Computed values

formula, space group, method, bulk modulus by the RPA [GPa], expt.
monoclinic Sr2Pt2Ge, C2/c, the RPA on the bulk modulus (on r²SCAN's orbitals), 76.6, -
hexagonal Sc2AsSe, P63/mmc, the RPA on the bulk modulus (on r²SCAN's orbitals), 88.3, -
rock-salt LaSb, Fm-3m, the RPA on the bulk modulus (on r²SCAN's orbitals), 59.5, "bulk modulus 71.5 GPa (powder, high-pressure X-ray diffraction)"
tetragonal LiAlTe2, I-42d, the RPA on the bulk modulus (on r²SCAN's orbitals), 33.3, -
tetragonal Li2NiGe2, I41/amd, the RPA on the bulk modulus (on r²SCAN's orbitals), 78.7, -
tetragonal NaCd2InTe4, I-42m, the RPA on the bulk modulus (on PBEsol's orbitals), 34, -
cubic TaOs3, Pm-3m, the RPA on the bulk modulus (on r²SCAN's orbitals), 356, -
orthorhombic ZnTa2O6, Imm2, the RPA on the bulk modulus (on r²SCAN's orbitals), 193, -
CaIrSn2, Cmcm, the RPA on the bulk modulus (on r²SCAN's orbitals), 87.3, -
tetragonal ordered InSb0.5P0.5, I-42d, the RPA on the bulk modulus (on r²SCAN's orbitals), 57, -
B2 MgAu, -, the RPA on the bulk modulus (on r²SCAN's orbitals), 93.7, -
tetragonal In2AlSb3, I-4m2, the RPA on the bulk modulus (on r²SCAN's orbitals), 51.1, -